Computed values

According to vdW-DF3-opt2, a sheet of W2N3 (P63/mmc) (1 layer) has a cleaving energy of 0.46 J/m^2.
According to PBEsol+SOC, Re substituting for Ag in AgBC4N4 (P-43m) (1 in 4) has a calculated max. energy gap near EF of 1.300 eV and a calculated energy separation between the highest filled and lowest empty states of 0.054 eV.
According to BLYP, MoInO4 (No. 14) has a density of states within about 0.4 eV of the Fermi energy of 0.390 states/eV per atom, an electron spin polarization in an energy window around EF of 27.14 % and a largest on-site spin moment of 0.445 μ_B.
At the MACE-MPA-0 (machine-learned potential) level, HfTaMn2 (No. 123) shows a V/N of 15.0 Å³ per atom.
According to DD-r2SCANH, rhombohedral CdSnO3 has a calculated max. energy gap near EF of 3.696 eV and a calculated energy separation between the highest filled and lowest empty states of 3.696 eV. In experiments on CdSnO3 (R-3), the band gap is 3.07 eV (ilmenite).
At the r2SCAN+D3(BJ) level, AsS2 (No. 164) shows a unit cell dimension a of 3.430 Å, a c lattice constant of 5.842 Å, a ρ of 3.879 g/cm^3, a nearest-neighbor distance averaged over all atoms of 2.456 Å and an avg. distance from As to its 6 NNs of 2.456 Å.
According to GGA-PBEsol, ScPd6PbGe (No. 174) has a longitudinal wave velocity of the polycrystalline aggregate of 4.245 km/s, a transverse wave speed cT in a polycrystalline solid of 1.902 km/s and an elastic Debye temperature θD of 252.8 K.
According to DFT-LDA, the Bi_Ag defect in orthorhombic AgCNS (substituted fraction x = 1/8) has a calculated max. energy gap near EF of 1.013 eV and a calculated energy separation between the highest filled and lowest empty states of 1.013 eV. Experimentally, AgCNS (C2/c) has a band gap of 3.4 eV (powder, nanostructure, diffuse reflectance).
According to GGA-PBEsol, a neutral Ta vacancy in Hf2TaGe2 (P4/mbm) (30-atom cell) has a density of states within about 0.4 eV of the Fermi energy of 0.476 states/eV per atom.
At the HSE level, the Cl_C defect in Ni3InC (No. 166) (substituted fraction x = 1/7) shows a density of states within about 0.4 eV of the Fermi energy of 0.259 states/eV per atom.
At the DFT-LDA level, the (010) surface of orthorhombic CoSe2 (Pnnm) (8.6 Å film) shows a density of states within about 0.2 eV of the Fermi energy of 0.730 states/eV per atom.
According to GGA-PBEsol, a (010) slab of Al2SSe2 (No. 44) (11.3 Å thick) has an EA of 3.99 eV.
According to MACE-MPA-0 (machine-learned potential), a (100) slab of Ir2CoNi (No. 119) (5.4 Å thick) has a surface energy σ of 2.54 J/m^2.
At the r²SCAN level, a (010) slab of AuAsTe4 (No. 12) (8.4 Å thick) shows a workfunction of 4.42 eV.
According to r2SCAN+SOC, HfCuSiAs (No. 129) has a formation energy of -0.59 eV atom⁻¹.
At the r²SCAN level, Bi substituting for Cr in L12 CrPt3 (Pm-3m) (1 in 8) shows a density of states within about 0.4 eV of the Fermi energy of 1.070 states/eV per atom, an electron spin polarization in an energy window around EF of 48.62 % and a largest on-site spin moment of 3.319 μ_B.
At the r2SCAN+rVV10 level, the neutral Zn_Si defect in Zn2SnSiN4 (No. 82) (40 atoms per supercell) (remark: doubtful: the moment doesn't fit the electron count, so bands are partly filled on this k-mesh) shows a calculated max. energy gap near EF of 1.258 eV and a calculated energy separation between the highest filled and lowest empty states of 0.000 eV.
According to GGA-PBEsol, the (100) surface of V5Ru2Fe (I4/mmm) (4.1 Å film) has a workfunction of 4.59 eV.
At the BEEF-vdW level, the Sn_In defect in Hf6PdIn2 (No. 189) (substituted fraction x = 1/6) shows a density of states within about 0.4 eV of the Fermi energy of 0.924 states/eV per atom.
At the DFT-LDA level, the neutral Se_S defect (site 2 of 3) in Ge7S3SeTe3 (No. 1) (70-atom supercell, referenced to the pure elements) (remark: doubtful: it includes the strain energy of another functional's geometry) shows an E_f of 0.09 eV.
According to GGA-PBEsol, SrMg2CrN4 (No. 31) has a V/N of 13.5 Å³ per atom.
According to HSE, MgZr3N4 (No. 139) has a calculated band gap of 0.00 eV.
At the GGA-PBEsol level, Y2CoIn2 (No. 12) shows a V/N of 22.6 Å³ per atom.
At the GGA-PBEsol level, a (001) slab of La2NiS (No. 63) (8.2 Å thick) shows a calculated band gap of 0.00 eV.
At the r2SCAN+SOC level, Pt2AuTe3 (No. 164) shows a density of states within about 0.4 eV of the Fermi energy of 0.380 states/eV per atom.
According to PET-MAD-S 1.6 (machine-learned potential), a neutral Ag interstitial in Au12AgZn3 (P4/mmm) (32-atom cell, from the pure elements) has an E_f of 2.09 eV.
At the r²SCAN level, the Ag_Nb defect (site 2 of 2) in beta-NbPt3 (substituted fraction x = 1/8) shows a substitution energy of 2.90 eV.
At the HSE level, the (110) surface of CoPtCu2 (P4mm) (3.8 Å film) (remark: doubtful) shows an electron spin polarization in an energy window around EF of -5.62 %.
According to r²SCAN, a (001) slab of KMnCl3 (No. 11) (8.0 Å thick) (remark: not the ground state) has a largest on-site spin moment of 4.427 μ_B.
According to HSE, I substituting for Cl in Ac2NOCl (P3m1) (1 in 9) has a calculated max. energy gap near EF of 2.680 eV and a calculated energy separation between the highest filled and lowest empty states of 2.680 eV.
According to r²SCAN, the (100) surface of AgSbSe3 (C2/m) (13.6 Å film) has a surface energy σ of 0.27 J/m^2.
At the GGA-PBEsol level, a (101) slab of BaMgBiH (No. 129) (8.4 Å thick) shows an EA of 3.39 eV.